First-principles data

At the r2SCAN+rVV10 level, Al3PrBr12 [P3121, No. 152] (remark: 4f levels left out) shows a band-gap shift per unit pressure of 73.6 meV/GPa, a calculated band gap volume deformation potential of -0.71 eV, a calculated rate of change of the minimum vertical gap with the natural logarithm of volume of -0.70 eV and a bulk modulus under hydrostatic loading of 9.6 GPa.
According to r2SCAN+rVV10, ZnSr2As2 [Ibam, No. 72] has a band-gap shift per unit pressure of -19.5 meV/GPa, a calculated band gap volume deformation potential of 0.99 eV, a calculated rate of change of the minimum vertical gap with the natural logarithm of volume of 1.01 eV and a bulk modulus under hydrostatic loading of 50.8 GPa.
According to r2SCAN+rVV10, GeH4 (germane) [P212121, No. 19] has a band-gap shift per unit pressure of -3.2 meV/GPa, a calculated band gap volume deformation potential of 0.02 eV, a calculated rate of change of the minimum vertical gap with the natural logarithm of volume of 0.01 eV and a bulk modulus under hydrostatic loading of 5.0 GPa.
According to r²SCAN, pyrochlore Nb2Sn2O7 has a band-gap shift per unit pressure of -18.4 meV/GPa, a calculated band gap volume deformation potential of 2.80 eV, a calculated rate of change of the minimum vertical gap with the natural logarithm of volume of 2.52 eV and a bulk modulus under hydrostatic loading of 153 GPa.
According to r2SCAN+U, Ca2BiCrO6 [Cmc21] has a band-gap shift per unit pressure of -7.4 meV/GPa, a calculated band gap volume deformation potential of 0.51 eV, a calculated rate of change of the minimum vertical gap with the natural logarithm of volume of 0.51 eV, a logarithmic volume derivative of the magnetic moment of -0.10 and a bulk modulus under hydrostatic loading of 68.5 GPa.
According to r2SCAN+rVV10, C14H11NO2 [P-1, No. 2] has a band-gap shift per unit pressure of -98.0 meV/GPa, a calculated band gap volume deformation potential of 1.30 eV, a calculated rate of change of the minimum vertical gap with the natural logarithm of volume of 1.42 eV and a bulk modulus under hydrostatic loading of 13.3 GPa.
According to r²SCAN, Ca2V2O7 [P-1] has a band-gap shift per unit pressure of 12.2 meV/GPa, a calculated band gap volume deformation potential of -0.84 eV, a calculated rate of change of the minimum vertical gap with the natural logarithm of volume of -0.72 eV and a bulk modulus under hydrostatic loading of 69.2 GPa.
According to r²SCAN, cubic double perovskite BiNaRb2F6 has a band-gap shift per unit pressure of 27.3 meV/GPa, a calculated band gap volume deformation potential of -1.06 eV, a calculated rate of change of the minimum vertical gap with the natural logarithm of volume of -1.13 eV and a bulk modulus under hydrostatic loading of 39.0 GPa.
At the r2SCAN+rVV10 level, TaAgTl2S4 [P21/c, No. 14] shows a band-gap shift per unit pressure of -69.4 meV/GPa, a calculated band gap volume deformation potential of 2.12 eV, a calculated rate of change of the minimum vertical gap with the natural logarithm of volume of 1.98 eV and a bulk modulus under hydrostatic loading of 30.6 GPa.
According to r2SCAN+rVV10, CePtBi [F-43m] has a band-gap shift per unit pressure of 13.1 meV/GPa, a calculated band gap volume deformation potential of -1.19 eV, a calculated rate of change of the minimum vertical gap with the natural logarithm of volume of -4.52 eV, a logarithmic volume derivative of the magnetic moment of 0.40 and a bulk modulus under hydrostatic loading of 91.0 GPa.
According to r²SCAN, Ta6Ca4O19 [I23, No. 197] has a band-gap shift per unit pressure of 7.3 meV/GPa, a calculated band gap volume deformation potential of -0.75 eV, a calculated rate of change of the minimum vertical gap with the natural logarithm of volume of -0.75 eV and a bulk modulus under hydrostatic loading of 103 GPa.
At the r2SCAN+rVV10 level, C2H5N4O3PZn [C2/c, No. 15] shows a band-gap shift per unit pressure of -202 meV/GPa, a calculated band gap volume deformation potential of 3.22 eV, a calculated rate of change of the minimum vertical gap with the natural logarithm of volume of 3.21 eV and a bulk modulus under hydrostatic loading of 15.9 GPa.
At the r2SCAN+rVV10 level, Cs2NaInBi2 [Ibam] shows a band-gap shift per unit pressure of 125 meV/GPa, a calculated band gap volume deformation potential of -2.08 eV, a calculated rate of change of the minimum vertical gap with the natural logarithm of volume of -2.71 eV and a bulk modulus under hydrostatic loading of 16.7 GPa.
At the r²SCAN level, AlBiBa2O6 [Fm-3m, No. 225] shows a band-gap shift per unit pressure of 62.3 meV/GPa, a calculated band gap volume deformation potential of -9.11 eV, a calculated rate of change of the minimum vertical gap with the natural logarithm of volume of -9.11 eV and a bulk modulus under hydrostatic loading of 146 GPa.
At the r²SCAN level, Sr-åkermanite (Sr2MgSi2O7) [P-421m] shows a band-gap shift per unit pressure of 53.3 meV/GPa, a calculated band gap volume deformation potential of -5.04 eV, a calculated rate of change of the minimum vertical gap with the natural logarithm of volume of -5.06 eV and a bulk modulus under hydrostatic loading of 94.5 GPa. Experimentally, it has a bulk modulus of 107 GPa (high-pressure synchrotron X-ray diffraction).
According to r2SCAN+rVV10, C5H6LiN3O3 [P21/c, No. 14] has a band-gap shift per unit pressure of -37.9 meV/GPa, a calculated band gap volume deformation potential of 0.83 eV, a calculated rate of change of the minimum vertical gap with the natural logarithm of volume of 0.15 eV and a bulk modulus under hydrostatic loading of 22.0 GPa.
According to r2SCAN+rVV10, InScTe3 [Cmc21, No. 36] has a band-gap shift per unit pressure of -106 meV/GPa, a calculated band gap volume deformation potential of 2.64 eV, a calculated rate of change of the minimum vertical gap with the natural logarithm of volume of 2.44 eV and a bulk modulus under hydrostatic loading of 25.0 GPa.
According to r²SCAN, Ga3In2La3O12 [Ia-3d, No. 230] has a band-gap shift per unit pressure of 33.0 meV/GPa, a calculated band gap volume deformation potential of -4.93 eV, a calculated rate of change of the minimum vertical gap with the natural logarithm of volume of -4.93 eV and a bulk modulus under hydrostatic loading of 149 GPa.
At the r2SCAN+rVV10 level, BiInS [C2/m] shows a band-gap shift per unit pressure of -143 meV/GPa, a calculated band gap volume deformation potential of 2.42 eV, a calculated rate of change of the minimum vertical gap with the natural logarithm of volume of 2.37 eV and a bulk modulus under hydrostatic loading of 16.9 GPa.
According to r2SCAN+U, LiLa4CoO8 [Cmmm] has a band-gap shift per unit pressure of 10.3 meV/GPa, a calculated band gap volume deformation potential of -1.55 eV, a calculated rate of change of the minimum vertical gap with the natural logarithm of volume of -1.74 eV, a logarithmic volume derivative of the magnetic moment of 0.27 and a bulk modulus under hydrostatic loading of 151 GPa.
According to r2SCAN+rVV10, Mn3PS8 [R-3m, No. 166] has a band-gap shift per unit pressure of -24.3 meV/GPa, a calculated band gap volume deformation potential of 0.73 eV, a calculated rate of change of the minimum vertical gap with the natural logarithm of volume of -0.40 eV, a logarithmic volume derivative of the magnetic moment of 0.27 and a bulk modulus under hydrostatic loading of 29.9 GPa.
According to r2SCAN+U, VHfSrO5 [C2/c, No. 15] has a band-gap shift per unit pressure of 4.8 meV/GPa, a calculated band gap volume deformation potential of -0.49 eV, a calculated rate of change of the minimum vertical gap with the natural logarithm of volume of -0.15 eV, a logarithmic volume derivative of the magnetic moment of 0.13 and a bulk modulus under hydrostatic loading of 101 GPa.
At the r²SCAN level, orthorhombic lead hafnate [Pbam, No. 55] shows a band-gap shift per unit pressure of -36.7 meV/GPa, a calculated band gap volume deformation potential of 4.86 eV, a calculated rate of change of the minimum vertical gap with the natural logarithm of volume of 4.86 eV and a bulk modulus under hydrostatic loading of 133 GPa. In the lab, it shows a bulk modulus of 142 GPa (orthorhombic perovskite).
At the r2SCAN+U+rVV10 level, CoAgF6 [P-1, No. 2] shows a band-gap shift per unit pressure of -17.7 meV/GPa, a calculated band gap volume deformation potential of 0.63 eV, a calculated rate of change of the minimum vertical gap with the natural logarithm of volume of 0.63 eV, a logarithmic volume derivative of the magnetic moment of -0.01 and a bulk modulus under hydrostatic loading of 35.5 GPa.